Formula & Symmetry & System & Functional & Remark & Result & experiment \\
\hline
MgLi$_{2}$SiS$_{4}$ & #121 & - & optB88-vdW & - & B$_{0}$ 44 GPa & - \\
Ca3Pt6PdB2 & C2/m & Au substituting for Pt, 1 in 18 & HSE06 & - & substitutional energy 1.09 eV & - \\
strontium titanate & #160 & - & PBEsol & - & cell volume per atom 11.8 Å^3/atom & SrTiO3 (Pm-3m): volume 11.85 Å³/atom (diffraction) \\
2H-ScCuO2 & P63/mmc & Hg substituting for Cu, 1 in 8 & HSE06 & - & theoretical width of the largest electronic gap close to E$_{F}$ 1.089 eV; theoretical E$_{LUMO}$ − E$_{HOMO}$ 0.866 eV; M$_{tot}$ per cell 1 μ_B; largest local spin magnetic moment μ$_{spin}$ 0.147 μ_B & undoped ScCuO2 (phase not stated): optical gap 3.3 eV \\
Sc$_{4}$CN & #10 & neutral C vacancy ($\mathrm{V_{C}}$), 24-atom cell & HISS & - & electronic DOS in a window of about ±0.4 eV centered on the Fermi energy 0.596 states/eV per atom & - \\
Ga$_{5}$AlN$_{5}$As & #8 & N-site P ($\mathrm{P_{N}}$) (site 3 of 5), 1 in 15 & r2SCAN & - & electronic DOS in a window of about ±0.4 eV centered on the Fermi energy 0.036 states/eV per atom & - \\
BaCaAu2As2 & P-3m1 & (11-20) surface, 6.7 Å film & PBEsol & - & work function Φ 3.76 eV & - \\
intermetallic Ta$_{2}$MoGa (1 1 0) & #123 & 7.0 Å film & r2SCAN+SOC & - & electronic DOS in a window of about ±0.2 eV centered on the Fermi energy 0.674 states/eV per atom & - \\
Cd$_{6}$SeTe$_{5}$ & #1 & neutral Te vacancy ($\mathrm{V_{Te}}$) (site 4 of 5), 24-atom cell, from the pure elements & HSE06 & - & E$_{f}$ 2.78 eV & - \\
Hf$_{3}$Zr$_{2}$CN$_{4}$ & #160 & neutral Hf vacancy ($\mathrm{V_{Hf}}$) (site 3 of 3), 30-atom cell, from the pure elements & PET-OMAD-S (machine-learned potential) & - & E$_{f}$ 3.43 eV & - \\
CsCuF3 & I4/mcm & neutral Cu vacancy, 30-atom cell, from the pure elements & PET-MAD-S 1.6 (machine-learned potential) & - & E$_{f}$ 2.02 eV & - \\
ordered Hf$_{0.5}$Ti$_{0.5}$MoN & #6 & neutral Hf self-interstitial ($\mathrm{Hf_{i}}$), 24-atom cell, from the pure elements & HSE06 & doubtful: it includes the strain energy of another functional's geometry & E$_{f}$ 7.03 eV & - \\
Ge$_{2}$BiGaTe$_{5}$ & #160 & neutral Bi vacancy ($\mathrm{V_{Bi}}$), 36-atom cell, from the pure elements & TM & doubtful: it includes the strain energy of another functional's geometry & E$_{f}$ 1.49 eV & - \\
Ta2Mo2CN & P-3m1 & - & MACE-MPA-0 (machine-learned potential) & - & B$_{0}$ 280 GPa & - \\
HfZrSSe3 & - & sheet & HISS & doubtful & electron affinity 4.96 eV & - \\
Mn$_{3}$WO$_{6}$ (manganese tungsten oxide) & #146 & neutral Mn vacancy ($\mathrm{V_{Mn}}$) (site 2 of 3), 40-atom cell & evGW@r2SCAN & - & theoretical width of the largest electronic gap close to E$_{F}$ 4.144 eV; theoretical E$_{LUMO}$ − E$_{HOMO}$ 4.144 eV & - \\